DFT results

Bi3Ba (space group C2/m, monoclinic) was studied in r²SCAN, where its formation energy equals -0.58 eV per atom. Rb5CuSb2 (space group R-3m) was studied in r²SCAN, where its mean electron effective mass equals 0.21 electron masses. Bi2SnBa2 (100) (space group P4/mbm, tetragonal) (8.4 Å slab) was studied in GGA-PBEsol (remark: doubtful), where its density of states within about 0.2 eV of the Fermi level equals 0.545 states/eV per atom. Ni4Pt3PdFe6 (space group P1, triclinic) was studied in GGA-PBEsol, where its volume equals 12.3 Å³ per atom. Within GGA-PBEsol, Hf2Si (space group I4/mcm) is found to have a density of states within about 0.4 eV of the Fermi level of 0.480 states/eV per atom. Within r2SCAN+SOC, Sn3Pd2RhYLa2 (010) (space group Amm2, orthorhombic) (19.6 Å slab) (remark: doubtful: it includes the strain energy of another functional's geometry) is found to have a surface energy of 1.14 J/m². A neutral nickel-on-titanium antisite (NiTi) in NiMoTiHf (space group F-43m, cubic) (supercell of 32 atoms) was studied in GGA-PBEsol, where its density of states within about 0.4 eV of the Fermi level equals 0.758 states/eV per atom. scheelite-type scandium vanadate (001) (13.2 Å slab) was studied in HSE, where its calculated smallest direct gap equals 4.097 eV. Experiment gives bulk ScVO4 (I41/amd) an optical gap of 3.49 eV (77 K, lowest band of the luminescence excitation spectrum).